compound & symmetry & case & functional & remark & result & measured \\
\hline
C$_2$H$_4$O$_2$SSe & No. 7 & -1% [010] uniaxial strain & SevenNet-0+D3(BJ) (machine-learned potential) & - & average volume per atom 11.9 A^3/atom & unstrained C2H4O2SSe (Pc): volume = 11.87 Å³/atom (173 K, diffraction) \\
Ti$_3$IrNi$_3$Si$_5$ & No. 160 & under biaxial strain of +2% in the (0001) plane & optB88-vdW & - & calculated E$_g$ 0.00 eV & - \\
Pd8AuGe2 & C2/m & - & vdW-DF & - & density of electronic states g(E) within roughly 0.4 eV on either side of the Fermi level 0.443 states/eV per atom & - \\
MgMnRhPt & No. 216 & - & DFT-HSE06 & - & lowest zone-center optical phonon frequency (negative if imaginary) 148.3 cm^-1 & - \\
BeZrIrAl & No. 111 & - & r²SCAN-L & - & density of electronic states g(E) within roughly 0.4 eV on either side of the Fermi level 0.344 states/eV per atom & - \\
Ga5Al3TeSe7 & P3m1 & - & SCAN & - & hole conductivity effective mass (directional harmonic mean) 0.267 m_0 & - \\
TiNb$_5$Ge$_3$ & No. 146 & - & DFT-PBEsol & - & average volume per atom 17.6 A^3/atom & - \\
Sn$_2$Cd$_4$Se$_3$Te$_3$ & No. 8 & - & DFT-HSE06 & - & calculated E$_g$ 1.24 eV & - \\
MoTa$_2$W$_5$ & No. 6 & - & MS-PBEl & - & density of electronic states g(E) within roughly 0.2 eV on either side of the Fermi level 0.369 states/eV per atom & - \\
BAlPSb & No. 115 & - & DFT-HSE06 & doubtful & calculated E$_g$ 0.25 eV & - \\
RhCu$_3$Al$_4$ & No. 123 & - & MACE-MPA-0 (machine-learned potential) & - & lowest zone-center optical phonon frequency (negative if imaginary) 84.46 cm^-1 & - \\
CuPt-ordered In$_2$PAs & - & - & DFT-r2SCAN & - & density 5.142 g/cm³; mean nearest-neighbor separation 2.581 angstrom; cell parameter a 4.246 angstrom; lattice parameter c 20.82 angstrom; d$_{min}$(In–any atom) 2.560 angstrom & - \\